rhombohedral CoZnTe2 (R3m, no. 160) by PBEsol → net moment 0.39 μB/atom
dhcp cobalt, (0001) face, 13.9 Å film by rSCAN → net moment 1.77 μB/atom
Ni2GeO4 (Fd-3m) by HSE06 (remark: doubtful) → net moment 0.57 μB/atom
Fe3NiB2 (Fmm2) by LDA → net moment 0.91 μB/atom
tetragonal ThCo2As2 (P4/nmm, no. 129), (100) face, 8.3 Å film by PBEsol → net moment 0.10 μB/atom
orthorhombic Co3Pd (Imm2, no. 44), (100) face, 3.9 Å film by LDA → net moment 1.47 μB/atom
GdYIn2O6 (Cm) by PBEsol → net moment 0.70 μB/atom
L10 MnGa, (110) face, 7.7 Å film by PBE (remark: doubtful) → net moment 1.34 μB/atom
EuCo2Si2 (I4/mmm), (101) surface, 7.3 Å film by PBE → net moment 1.40 μB/atom
L10 CoNi (P4/mmm), (110) surface, 6.9 Å film by r2SCAN → net moment 1.32 μB/atom
monoclinic AgCrSTe (Cm, no. 8) by HSEsol → net moment 0.75 μB/atom
monoclinic MgP2TiS6 (C2, no. 5) by PBE+D3(BJ) (remark: not the ground state) → net moment 0.17 μB/atom
CoPd2Ni (Pmmm), (110) surface, 8.5 Å film by LDA → net moment 0.80 μB/atom
CsCl-type HfCo, (110) face, 11.2 Å film by PW91 → net moment 0.16 μB/atom
α′-CoFe by PW91 → net moment 2.23 μB/atom; vs experiment: net moment 2.42 μB/atom (at room temperature, by vibrating sample magnetometry, on an annealed powder)
cubic MoCoSi (F-43m, no. 216) by PBE → net moment 0.26 μB/atom
rhombohedral RhCo (R-3m, no. 166), (11-20) face, 5.2 Å film by PBEsol → net moment 1.41 μB/atom
Cr2O2BrCl, 2D slab by PBE+U → net moment 1.00 μB/atom
chromium antimonide, (10-10) slab, about 10 Å thick, with P for the outermost Sb by PBE → net moment 1.46 μB/atom
monoclinic VCrP2Se8 (C2, no. 5), 2D slab, 1 layer by HSE06 → net moment 0.42 μB/atom
trigonal Fe2Ni (P-3m1, no. 164), (10-10) face, 3.5 Å film by PBE → net moment 2.22 μB/atom
L12 Fe3Pt, (111) face, 8.5 Å film by PBE → net moment 2.13 μB/atom
monoclinic Co3ZnF8 (P2/m, no. 10) by PBEsol → net moment 0.75 μB/atom
PrSbTe (P4/nmm), (100) surface, 4.3 Å film by PBEsol → net moment 0.67 μB/atom
cubic VMn2Si (Fm-3m, no. 225), (110) face, 5.9 Å film by PBEsol (remark: doubtful) → net moment 0.54 μB/atom
MgEu (Pm-3m) by PW91 → net moment 3.58 μB/atom
trigonal RuCo2 (P-3m1, no. 164) by WC (remark: not the ground state) → net moment 0.86 μB/atom
hexagonal NiCu (P-6m2, no. 187), (11-20) face, 8.6 Å film by PBE (remark: doubtful) → net moment 0.16 μB/atom
copper, (0001) slab, about 10 Å thick, with Co for the outermost Cu by LDA → net moment 0.68 μB/atom
rhombohedral RbGdS2 (R-3m, no. 166), (11-20) face, 6.1 Å film by PBEsol → net moment 1.75 μB/atom
tetragonal MnFe2Ni (P4/mmm, no. 123) by LDA (remark: doubtful) → net moment 0.65 μB/atom
monoclinic HfVSe4 (C2/m, no. 12), 2D slab, 2 layers by rev-vdW-DF2 → net moment 0.18 μB/atom